Calculated properties

Tl2BrCl in P4/mmm was studied in GGA-PBEsol, where its theoretical band gap equals 1.75 eV.
A sheet of MoSeTe in P63mc (3 layers) was studied in DFT-LDA, where its theoretical band gap equals 0.16 eV.
A sheet of MoW2S6 in Cm (3 layers) was studied in HSE06@PBE, where its theoretical band gap equals 1.61 eV.
Within GGA-PBE, Ga3NAs2 in P3m1 is found to have a theoretical band gap of 0.00 eV.
NbSnBa2O6 in P4/mmm was studied in GGA-PBE, where its theoretical band gap equals 0.00 eV.
A (110)-oriented surface of CuNi in C2/m (9.6 Å film) was studied in GGA-PBE, where its theoretical band gap equals 0.00 eV.
Within HSE06@PBE, SnZnSe2 in R3m is found to have a theoretical band gap of 0.61 eV.
γ-GaSe in R3m was studied in PBE+D3(BJ), where its theoretical band gap equals 0.79 eV. In the lab, GaSe (R3m) shows a band gap of 2.0 eV.
Within DFT-LDA, a (11-20)-oriented surface of Co2Fe in P-6m2 (3.7 Å film) is found to have a theoretical band gap of 0.00 eV.
Within GGA-PBE, a (11-20)-oriented surface of ZnBeS2 in R3m (7.2 Å film) is found to have a theoretical band gap of 3.46 eV.
Within PW91, a (010)-oriented surface of FeCo in Cmmm (8.0 Å film) is found to have a theoretical band gap of 0.00 eV. Experimentally, bulk FeCo (phase not stated) has a band gap of 0 eV (metallic, no gap).
Within GGA-PBEsol, a (0001) film of In4Li5 (about 9 Å thick ({111} on the underlying cubic axes), with Zn for the outermost Li) is found to have a theoretical band gap of 0.00 eV.
Within r²SCAN, the (010) surface of rammelsbergite (NiAs2) in Pnnm (11.5 Å film) is found to have a theoretical band gap of 0.00 eV. In the lab, bulk NiAs2 (β, rammelsbergite, marcasite type, Pnnm) shows a band gap of 0.05 eV (ceramic, thermal gap, approximate, from data at 400-500 K, resistivity vs temperature).
A (100)-oriented surface of CdSrSbF in P4/nmm (6.6 Å film) was studied in RPBE, where its theoretical band gap equals 0.37 eV.
Within HSE06@PBE, fergusonite NbYO4 is found to have a theoretical band gap of 5.65 eV. In experiments on NbYO4 (C2/c), the band gap is 4.1 eV.
Within GGA-PBEsol, a (11-20)-oriented surface of Cu2ScN2I in P-6m2 (6.5 Å film) is found to have a theoretical band gap of 0.00 eV.
A (010)-oriented surface of Hg2CdMg2S2Te3 in Cm (8.7 Å film) was studied in r²SCAN, where its theoretical band gap equals 2.06 eV.
A (100) film of ZnMg4O5 (about 13 Å thick ({211} on the underlying cubic axes), with Ca for the outermost Mg) was studied in GGA-PBEsol, where its theoretical band gap equals 0.58 eV.
The (100) surface of SrAg2AlSb in I4mm (6.7 Å film) was studied in GGA-PBE, where its theoretical band gap equals 0.00 eV.
The (0001) surface of hcp Sc in P63/mmc (10.2 Å film) was studied in DFT-LDA, where its theoretical band gap equals 0.00 eV. In experiments on bulk Sc (P63/mmc), the band gap is 0 eV (a metal, no gap).
Within revTPSS, a (0001)-oriented surface of akimotoite (MgSiO3) in R-3 (18.3 Å film) is found to have a theoretical band gap of 4.12 eV. Experiment gives bulk MgSiO3 (enstatite, Pbca) a band gap of 8.8 eV (300 K, normal-incidence specular reflectance).
LuYO3 in R32 was studied in mBJ, where its theoretical band gap equals 6.12 eV.
WTi3CN in C2 was studied in GGA-PBE, where its theoretical band gap equals 0.00 eV.
Within DFT-LDA, Hf4Te3SO20 in Pm is found to have a theoretical band gap of 1.47 eV.